With DFT-PBEsol, we obtain for MgB$_2$GeN$_4$ (I-42m, no. 121) (pressure: 4 GPa) a volume of 8.3 Å³/atom.
Calculations on ordered In$_{0.75}$Al$_{0.25}$As (R3m, no. 160) (uniaxial [11-20] strain of +0.8%) with DFT-HSE06 yield a volume of 27.1 Å³/atom.
With TM, we obtain for NiP$_2$ (Pnnm, no. 58) a volume of 13.4 Å³/atom. When NiP2 (C2/c) is measured, the volume is 14.50 Å³/atom (diffraction).
With PBEsol+D3(BJ), we obtain for CsNaZnO$_2$ (C2/c, no. 15) a volume of 15.9 Å³/atom.
With DFT-r2SCAN, we obtain for NbAl$_5$ (P6$_3$22, no. 182) a volume of 16.0 Å³/atom.
With DFT-PBEsol, we obtain for Pb$_3$HgSTe$_3$ (R3m, no. 160) a volume of 29.7 Å³/atom.
Calculations on TaCo$_2$Al (P4/mmm, no. 123) with r2SCAN+rVV10 yield a volume of 12.5 Å³/atom.
With DFT-r2SCAN, we obtain for ScWO$_4$ (Cmmm, no. 65) a volume of 11.6 Å³/atom.
Calculations on Al$_2$B (P-3m1, no. 164) with DFT (LDA) yield a volume of 12.3 Å³/atom.
Calculations on CrNi$_5$ (F-43m, no. 216) with DFT-r2SCAN (remark: not the ground state) yield a volume of 11.6 Å³/atom.
With MACE-MPA-0+D3(BJ) (machine-learned potential), we obtain for Mo$_3$S$_3$Se$_2$Te (Cm, no. 8) ((001) biaxial strain, ε = -1.5%) a volume of 19.4 Å³/atom.
Calculations on ScZrRuFe (F-43m, no. 216) ((001) biaxial strain, ε = -2.25%) with PET-OMat-S (machine-learned potential) yield a volume of 15.8 Å³/atom.